DFT results

At the r2SCAN+rVV10 level, cubic Cs3BiS3 (P213) shows a formation energy of -1.16 eV per atom.

At the r²SCAN level, orthorhombic Rb2Pt3S4 (Fmmm) shows a formation energy of -0.86 eV per atom.

At the PBE level, tetragonal Sc2Mg5TiNi2 (P4/mmm) shows a formation energy of -0.18 eV per atom.

According to r2SCAN+U, BiCoO4 (Imma) has a formation energy of -0.96 eV per atom.

At the r2SCAN+U level, cubic MnMo2O4 (Fd-3m) shows a formation energy of -1.98 eV per atom.

At the r²SCAN level, monoclinic CsCo5S4 (C2/m) shows a formation energy of -0.47 eV per atom.

According to r2SCAN+U, rock-salt cobalt monoxide (Fm-3m) has a formation energy of -1.23 eV per atom. Experiment gives it a formation enthalpy of -237.9 kJ/mol.

According to r²SCAN, orthorhombic KNi5Ge3 (Cmcm) has a formation energy of -0.22 eV per atom.

At the r2SCAN+U level, Ba2FeUO6 (I4/mmm) shows a formation energy of -3.09 eV per atom.

According to r2SCAN+rVV10, monoclinic Ta2Nb2SiTe4 (C2/m) (spin polarization neglected) has a formation energy of -0.64 eV per atom.

At the r2SCAN+U level, triclinic FeRu(BO3)2 (P-1) shows a formation energy of -2.00 eV per atom.

According to PBE, tetragonal EuRhSi (P4/nmm) has a formation energy of -0.88 eV per atom.

According to r²SCAN, Li2PbO2 (C2/m) has a formation energy of -1.61 eV per atom.

At the r2SCAN+rVV10 level, cubic Cs2SbICl6 (Fm-3m) shows a formation energy of -1.40 eV per atom.

At the r²SCAN level, Lu2Sc2Zr3O12 (P1) shows a formation energy of -3.79 eV per atom.

At the PBEsol level, tetragonal LiZrNi2H5 (P4/mmm) shows a formation energy of -0.38 eV per atom.

According to r²SCAN, tetragonal Li2TlLaO4 (I-42m) has a formation energy of -2.11 eV per atom.

According to r²SCAN, trigonal Hf9C8 (P-3m1) has a formation energy of -1.01 eV per atom.

According to r2SCAN+U+rVV10, NiInCl3 (P4/mbm) has a formation energy of -0.95 eV per atom.

At the r²SCAN level, CeCoZn (Pnma) shows a formation energy of -0.29 eV per atom.

At the r2SCAN+U level, Bi2MgMnO6 (R3) shows a formation energy of -1.87 eV per atom.

According to r²SCAN, monoclinic Cs2CO3 (caesium carbonate) (P21/c) has a formation energy of -1.88 eV per atom. Experimentally, Cs2CO3 (P21/c) has a formation enthalpy of -1139.7 kJ/mol (298 K).

According to r2SCAN+rVV10, trigonal RbTlTe (P31m) has a formation energy of -0.78 eV per atom.

According to PBEsol, rhombohedral Rb6Fe2Ge5As7 (R3m) has a formation energy of -0.24 eV per atom.

According to r2SCAN+rVV10, orthorhombic AlHSe (P212121) has a formation energy of -0.57 eV per atom.

At the r²SCAN level, Li2Mn4CdP4 (Pm) shows a formation energy of -0.61 eV per atom.

According to r²SCAN, tetragonal Cs2InPb4 (I422) has a formation energy of -0.26 eV per atom.

According to r2SCAN+D3, orthorhombic SrLaO2Br (Cmcm) has a formation energy of -3.20 eV per atom.

At the r²SCAN level, tetragonal La2Ru3Si3 (P4/nmm) shows a formation energy of -0.90 eV per atom.

At the r²SCAN level, YRh3C (Pm-3m) shows a formation energy of -0.55 eV per atom.

According to PBE, Tl2O (Fm-3m) has a formation energy of -0.24 eV per atom. In experiments on Tl2O (R-3m), the formation enthalpy is -175.3 kJ/mol (298 K).

According to r²SCAN, monoclinic CaSb2 (calcium diantimonide) (P21/m) has a formation energy of -0.72 eV per atom.